First-principles data

1. CsGeI3 (R3m): PBEsol calculated smallest direct gap 0.384 eV [lab value: band gap 1.63 eV]
2. Ti4Ir5Ni intermetallic (P4/mmm): MACE-MPA-0 (machine-learned potential) (remark: without LO-TO splitting) highest zone-center phonon 297 cm-1
3. wurtzite indium monophosphide (P6_3mc): HSE06@PBE calculated band gap 1.42 eV [lab value: InP (P63mc): band gap 1.42 eV (nanostructure, 300 K, photoluminescence)]
4. copper difluoride (CuF2) (Pbca), +1% uniaxial strain along [100]: r2SCAN+D3(BJ) lattice constant a 4.711 Å, lattice constant b 5.042 Å, density 5.207 g/cm³, mean distance to the nearest neighbour 1.901 Å, shortest distance from F to its first shell of neighbours 1.901 Å, longest distance from F to its first shell of neighbours 1.908 Å [lab value: unstrained CuF2 (P21/c): density 4.85 g/cm³]